1. NbWCN (space group Pmn2₁, #31): optB86b-vdW density of states within about 0.4 eV of the Fermi level 0.135 states/eV per atom
2. NbWTe₄ (space group Pmn2₁, #31), +1.2% (100) biaxial strain: PBE density of states within about 0.4 eV of the Fermi level 0.379 states/eV per atom
3. Zr2Ti2Hf3Si5 (space group C2), at 1.5 GPa: PW91 density of states within about 0.4 eV of the Fermi level 0.701 states/eV per atom
4. TiMoS₅ (space group Pmn2₁, #31), 4 GPa: RPBE density of states within about 0.4 eV of the Fermi level 0.563 states/eV per atom
5. ordered W₀.₇₅Mo₀.₂₅Te₂ (space group Pm, #6), uniaxial strain ∥ [100]: -3%, transverse dimensions constant: PBE+D3(BJ) density of states within about 0.4 eV of the Fermi level 0.286 states/eV per atom, energy relative to the unstrained cell 12.52 meV/atom, uniaxial stress, positive in tension -5.332 GPa
6. Zr2TiN3 (space group P21/m): r²SCAN density of states within about 0.4 eV of the Fermi level 0.354 states/eV per atom
7. CrGa₄ (space group C2/m, #12), +2% (001) biaxial strain: LDA density of states within about 0.4 eV of the Fermi level 0.563 states/eV per atom, largest spin moment on one atom 2.453 μB
8. ordered Mo₀.₇₅W₀.₂₅Si₂ (space group Immm, #71): r²SCAN density of states within about 0.4 eV of the Fermi level 0.097 states/eV per atom
9. manganese diboride (space group P6/mmm, #191), +0.8% (0001) biaxial strain: LDA density of states within about 0.4 eV of the Fermi level 0.337 states/eV per atom, largest spin moment on one atom 1.991 μB; vs experiment: unstrained MnB2 (P6/mmm): ordered moment = 2.6 μB (powder, for Mn, neutron diffraction)
10. Cr₅B₃ (space group I4/mcm, #140): PW91 density of states within about 0.4 eV of the Fermi level 0.791 states/eV per atom
11. ZrHf3Si4 (space group Cmc21), Cmc21 order with 40% unlike pairs: LDA density of states within about 0.4 eV of the Fermi level 0.285 states/eV per atom
12. Ca₃LaTaAl₃O₁₂ (space group Amm2, #38), in the unit cell of Sr₃LaTaAl₃O₁₂: PBEsol density of states within about 0.4 eV of the Fermi level 0.245 states/eV per atom
13. Nb3W3C2N4 (space group Cm), +2.25% biaxial strain in the (001) plane, other dimensions held: PBE density of states within about 0.4 eV of the Fermi level 0.203 states/eV per atom, energy relative to the unstrained cell 25.16 meV/atom, mean in-plane stress, positive in tension 16.32 GPa
14. Ti₄Ni₄GeSi₃ (space group Pm, #6): r²SCAN density of states within about 0.4 eV of the Fermi level 0.466 states/eV per atom
15. Co₃Pd (space group Imm2, #44), FM ordering: PBE density of states within about 0.4 eV of the Fermi level 1.025 states/eV per atom, spin polarisation near the Fermi level -71.41 %, largest spin moment on one atom 1.798 μB
16. BaLaCuBO₅ (space group P4bm, #100): PBEsol density of states within about 0.4 eV of the Fermi level 0.102 states/eV per atom
17. MnPt₅Ni₆ (space group P4/mmm, #123), +2% (001) biaxial strain: r²SCAN density of states within about 0.4 eV of the Fermi level 0.932 states/eV per atom, spin polarisation near the Fermi level -56.54 %, largest spin moment on one atom 3.751 μB, energy relative to the unstrained cell 5.571 meV/atom, mean in-plane stress, positive in tension 3.056 GPa
18. V₂GaO₄ (space group Fd3̄m, #227), ε_biax = +2% in the (110) plane, all other strains zero: AM05 density of states within about 0.4 eV of the Fermi level 0.701 states/eV per atom
19. MoTe2 (space group P21/m), +0.5% uniaxial strain along [010]: LDA density of states within about 0.4 eV of the Fermi level 0.367 states/eV per atom
20. Pb3Ru2S7 (space group C2/m), at 1 GPa: LDA density of states within about 0.4 eV of the Fermi level 0.498 states/eV per atom
21. Nb₄CN₃ (space group P3m1, #156), P3m1 site ordering, fraction of unlike pairs = 12%: r²SCAN density of states within about 0.4 eV of the Fermi level 0.396 states/eV per atom, energy relative to the P-6m2 order -25.02 meV/atom
22. Nb₂WO₆ (space group P4₂/mnm, #136): r²SCAN density of states within about 0.4 eV of the Fermi level 0.455 states/eV per atom
23. MgNi₂AgGe₂ (space group Pmn2₁, #31), applied [100]–[010] shear of +3.38%: PBEsol density of states within about 0.4 eV of the Fermi level 0.390 states/eV per atom, energy relative to the unstrained cell 1.065 meV/atom, shear stress 0.656 GPa
24. Ba₄ScSbTa₂O₁₂ (space group P4/mmm, #123), uniaxially strained by +2% along [110]: r²SCAN density of states within about 0.4 eV of the Fermi level 0.126 states/eV per atom